DFT results

[MACE-MPA-0 (machine-learned potential)] CaSrRu2O6 (Amm2): V/N = 12 Å³ per atom
[r2SCAN] Cd₃Hg₃S₅Se (#156): V/N = 26 Å³ per atom
[MS2] Fe₃Ga (#225), on the lattice of Fe3Si: net spin moment = 1.5 Bohr magnetons per atom
[r2SCAN] LiAlTaP₃ (#40): near-Fermi-level density of states (DOS, window half-width ≈ 0.4 eV) = 0.258 states/eV per atom
[WC] Pt4GeSi3 (Pm): near-Fermi-level density of states (DOS, window half-width ≈ 0.2 eV) = 0.245 states/eV per atom
[optB86b-vdW] B1 PbS, -0.75% biaxial strain in the (001) plane (remark: without LO-TO splitting): highest phonon wavenumber at q = 0 (without LO–TO splitting) = 86 1/cm [expt.: unstrained PbS (Fm-3m): highest zone-centre phonon 65.04 cm⁻¹ (300 K, zone-centre TO phonon)]
[PBE+U] Cr₄CdSb₃O₁₂ (#204): V/N = 12 Å³ per atom
[LDA] ordered PtSe₀.₅Te₀.₅, sheet, on the lattice of Pt2STe: near-Fermi-level density of states (DOS, window half-width ≈ 0.2 eV) = 0.586 states/eV per atom